[PBE0] HfZrTi2Se8 (space group Pm) (remark: doubtful: the step to a band edge, which was taken from another method's bands, may not hold here): calculated band gap = 1.55 eV
[GW (G0W0@PBE)] zinc-blende gallium arsenide (space group F-43m), (001) biaxial strain, ε = -1.6%: calculated band gap = 0.70 eV; vs lab value: unstrained GaAs (F-43m): band gap 1.42 eV (300 K, bulk)
[HSE06] ordered MgS0.5Se0.5 (space group P-4m2): calculated band gap = 3.84 eV
[GGA-PBE] FeS (space group F-43m): calculated band gap = 0.00 eV; vs lab value: FeS (hexagonal troilite, P-62c): band gap 0.04 eV
[GGA-PBE] PtPdNi2Si4 (space group Pm), (100) biaxial strain, ε∥ = +2%, ε⊥ = 0: calculated band gap = 0.00 eV
[HSE06@PBE] ordered In0.5Ga0.5Se (space group P-6m2), (0001) biaxial strain, ε∥ = +1.6%, ε⊥ = 0: calculated band gap = 0.98 eV
[WC] RhPb2 (space group I4/mcm): calculated band gap = 0.00 eV; vs lab value: band gap 0 eV (C16, a metal, no gap)
[HSE06] Sr2TiPbO6 (space group P4/mmm): calculated band gap = 2.59 eV
[GGA-PBEsol] Ni3Cu4 (space group I4/mmm): calculated band gap = 0.00 eV
[GGA-PBEsol] Al2PAs (space group P-4m2): calculated band gap = 1.32 eV
[GGA-PBEsol] CdZn2S2Se (space group I-4m2): calculated band gap = 1.25 eV
[GGA-PBEsol] Sb4Bi3Br3 (space group C2/m), pressurized to 1 GPa: calculated band gap = 0.00 eV
[GLLB-SC] InAl2N3 (space group P3m1), under uniaxial strain of +1% in the [11-20] direction: calculated band gap = 2.20 eV
[PBE0@PBE] WMoO6 (space group Pm), +1.5% biaxial strain in the (001) plane: calculated band gap = 3.98 eV
[AM05] rhombohedral gallium fluoride: calculated band gap = 5.05 eV; vs lab value: band gap 9.8 eV
[r²SCAN] As3Se2S (space group P-3m1), at 15 GPa: calculated band gap = 0.00 eV
[vdW-DF-cx] WMoCo2Al4 (space group Pmm2), (001) biaxial strain, ε = +0.5% (remark: not the ground state): calculated band gap = 0.00 eV
[r²SCAN+rVV10] Ge2Ga2Se5 (space group P-3m1): calculated band gap = 0.00 eV
[GGA-PBEsol] TiO2(B) (space group C2/m), +3% biaxial strain in the (001) plane: calculated band gap = 2.68 eV; vs lab value: TiO2 (TiO2 (B), C2/m): band gap 3.0 eV (n-type)
[WC] wurtzite AlN (space group P63mc), on the lattice of GaN: calculated band gap = 3.39 eV; vs lab value: unstrained AlN (wurtzite, P63mc): band gap 6.2 eV (298 K)
[HSE06] TiSiO4 (space group Cmmm), +2.4% uniaxial strain along [100]: calculated band gap = 2.68 eV
[PBE+U] BaSrHfTiO6 (space group F-43m), pressurized to 20 GPa: calculated band gap = 3.13 eV
[vdW-DF-cx] Ba2GaPO6 (space group Pmm2): calculated band gap = 0.28 eV
[GGA-PBEsol] MnP-type FeP (space group Pnma), +1.5% biaxial strain in the (001) plane: calculated band gap = 0.00 eV
[GGA-PBEsol] spinel Y2CdS4 (space group Fd-3m), (001) biaxial strain, ε = +3%: calculated band gap = 0.95 eV
[rev-vdW-DF2] MoReS3Se (space group Pmm2), -0.8% biaxial strain in the (010) plane: calculated band gap = 0.00 eV
[PW91] BC2N (space group P222_1), pressurized to 6 GPa: calculated band gap = 2.18 eV; vs lab value: BC2N (phase not stated) at ambient pressure: band gap 2.0 eV
[GW (G0W0@PBE)] SiSn (space group P3m1) (remark: doubtful: the step to a band edge, which was taken from another method's bands, may not hold here): calculated band gap = 0.69 eV
[GW (G0W0@PBE)] cubic perovskite cesium calcium fluoride, (001) biaxial strain, ε = +2%: calculated band gap = 10.35 eV
[GGA-PBE] YScInN3 (space group P3m1), (11-20) biaxial strain, ε = -2.4%: calculated band gap = 1.14 eV
[r²SCAN] HfTiF8 (space group P2): calculated band gap = 5.12 eV
[B3LYP] BaSrHfZrO6 (space group Pmmm): calculated band gap = 5.35 eV